Computed values

1. CsBaZrF₇ (Cmcm): HSE06 computed Eg 8.16 eV
2. CrVCl₄ (C2/c): r2SCAN+U computed Eg 1.58 eV
3. Pb₂TeO₅ (C2/c): PBE computed Eg 2.02 eV
4. Sc(OH)₃ (scandium trihydroxide) (R3̄): r2SCAN+rVV10 computed Eg 5.72 eV
5. KAuTe (Cmcm): HSE06 computed Eg 2.62 eV
6. Ba₃P₂Se₈ (P3̄m1): G0W0 with spin-orbit coupling computed Eg 2.09 eV
7. Sc₄Ni₃Ge₄ (C2/m): r²SCAN computed Eg 0.00 eV
8. ScHf₃N₅ (Cm): HSE06 computed Eg 1.83 eV
9. Ca (calcium metal) (Pm3̄n): r²SCAN computed Eg 0.00 eV; vs expt.: Ca (fcc, Fm-3m): band gap 0 eV (a metal, no gap)
10. YZr₂B₃ (Cmcm): r²SCAN computed Eg 0.00 eV
11. FeOCl-type zirconium chloronitride: HSE06 computed Eg 2.89 eV; vs expt.: ZrNCl (R-3m): band gap 2.5 eV
12. CsRb2K2Br5 (C2/m): r2SCAN+rVV10 computed Eg 4.39 eV
13. Cu2BeSiTe4 (I-42m): r²SCAN computed Eg 0.31 eV
14. CuAlS₂ (copper aluminium disulphide) (P3m1): HSE06 computed Eg 2.27 eV; vs expt.: CuAlS2 (chalcopyrite, I-42d): band gap 3.5 eV (298 K)
15. AgCu₃ZrTe₄ (P4̄3m): HSE06 computed Eg 2.22 eV
16. KNa₂P (P6₃/mmc): HSE06 computed Eg 0.76 eV